Calculated properties

With r²SCAN, we obtain for Al₄O₁₀SnTi in Amm2 (remark: doubtful) a hole mass (harmonic mean over directions) of 1.405 m_e.
Calculations on sodium hexafluorozirconate(IV) in P-31m with vdW-DF3-opt2 yield a shear modulus (Hill average) of 24.23 GPa, a Young's modulus (Hill average) of 61.89 GPa, an elastic constant C11 of 68.70 GPa, an elastic constant C12 of 27.51 GPa, an elastic constant C13 of 38.73 GPa and an elastic constant C33 of 72.14 GPa.
With SevenNet-0 (machine-learned potential), we obtain for B20 GeRu in P2₁3 (+0.5% strain applied along the [110] axis) a lowest optical phonon at the zone centre (negative if imaginary) of 62.66 cm⁻¹.
With GGA-PBEsol, we obtain for karrooite (magnesium dititanate) in Cmcm an energy of formation of -3.1 eV/atom. As measured, it has a formation enthalpy of -2508 kJ/mol (powder, 298 K, quoted from thermochemical tables).
Calculations on HfSe₂Te₂Ti in P2/m with LDA yield a density of states within about 0.2 eV of the Fermi level of 0.325 states/eV per atom.
With GGA-PBEsol, we obtain for As₃Ga₄N in P-43m a volume of 19 Å³/atom.
With optB86b-vdW, we obtain for Hg₂MgTe₃ in Cmc2₁ an energy of formation of -0.3 eV/atom.
With MACE-MPA-0 (machine-learned potential), we obtain for fergusonite LaNbO4 in C2/c a volume of 14 Å³/atom. Measurements on LaNbO4 (C2/c) find a volume of 13.85 Å³/atom (diffraction).
With r²SCAN, we obtain for WTi5C4Si2 in P3m1 a phonon-limited resistivity at 300 K of 27 μΩ cm.
Calculations on dicalcium cuprate in Immm (+2% biaxial strain parallel to (100)) with vdW-DF-cx yield a density of states within about 0.2 eV of the Fermi level of 0.125 states/eV per atom, an energy relative to the unstrained cell of 10.97 meV/atom and a mean in-plane stress, positive in tension of 6.837 GPa.
Calculations on B₂CRh₂Y in I4/mmm with MS2 yield a density of states within about 0.2 eV of the Fermi level of 0.303 states/eV per atom.
With PBEsol on HSE06 bands + SOC, we obtain for half-Heusler NbRuSb in F-43m (-2.4% biaxial strain in the (001) plane) a hole mobility at 300 K (mean over directions) of 122.5 cm²/(V s), a hole mobility at 300 K (in the strained plane, on average) of 101.9 cm²/(V s) and a hole mobility at 300 K (normal to the strained plane) of 163.8 cm²/(V s).
Calculations on Al₂Si in P4/nmm with HSE yield an energy of formation of 0.2 eV/atom.
With PBEsol+U, we obtain for Li₄N₄SnTi in C2/m (remark: doubtful) a mean electron mass of 1.05 m_e.
Calculations on CaPb₂SnTe₄ in P2/m (+1.2% strain applied along the [001] axis) with PET-OMat-S (machine-learned potential) yield a volume of 34 Å³/atom.
Calculations on PbSe2 in I4/mcm with LC-ωPBE yield a theoretical smallest direct gap of 5.034 eV.